Formula & Space group & Case & lab value & Theory & Remark & Result \\
\hline
Ba3CaH4N4 & I4mm & - & - & TASK & doubtful & hole mass (harmonic mean over directions) 1.004 m_e \\
AuCu & Pm$\bar{3}$m, #221 & - & AuCu (P4/mmm): volume = 14.39 Å³/atom (diffraction) & EAM (force field) & - & volume 14.5 Å³ per atom \\
Ba$_3$Sr$_2$N$_2$S$_2$ & Cm, #8 & - & - & PBEsol & - & transverse speed of sound in a polycrystal 1.889 km/s; elastic Debye temperature 209.6 K \\
YRh$_2$B$_2$ & Fddd, #70 & - & - & OFR2 & - & density of states within about 0.2 eV of the Fermi level 0.422 states/eV per atom \\
LiIrS$_2$ & P$\bar{3}$m1, #164 & - & - & HISS & - & volume 15.7 Å³ per atom \\
PtZnAg2 & P-6m2 & - & - & HSE06 & doubtful: it includes the strain energy of another functional's geometry & formation energy -0.06 eV per atom \\
Sr$_2$Au$_2$ZnSi$_5$ & Amm2, #38 & uniaxial [100] strain of +0.5% & - & HSE06 & - & volume 19.9 Å³ per atom \\
Lu10CuAu & I4/mmm & +2.4% uniaxial strain along [001], other dimensions held & - & r2SCAN & - & lowest optical phonon at the zone centre (negative if imaginary) 36.22 cm⁻¹ \\
Cs$_2$LiAlCl$_6$ & Fm$\bar{3}$m, #225 & - & - & GW (G0W0@HSE06) & - & calculated band gap 7.08 eV \\
HfZr$_4$S$_{10}$ & C2/m, #12 & - & - & GW (G0W0@r2SCAN) & - & calculated band gap 1.89 eV \\
CrB-type YGe & - & uniaxial ε_[100] = -3.6%, ε$_⊥$ = 0 & - & PBEsol & doubtful & energy relative to the unstrained cell 15.30 meV/atom \\
NiPdZn$_2$As$_2$ & P$\bar{4}$m2, #115 & uniaxial [100] strain of -1.5% & - & PET-OMat-S (machine-learned potential) & - & lowest optical phonon at the zone centre (negative if imaginary) 63.25 cm⁻¹ \\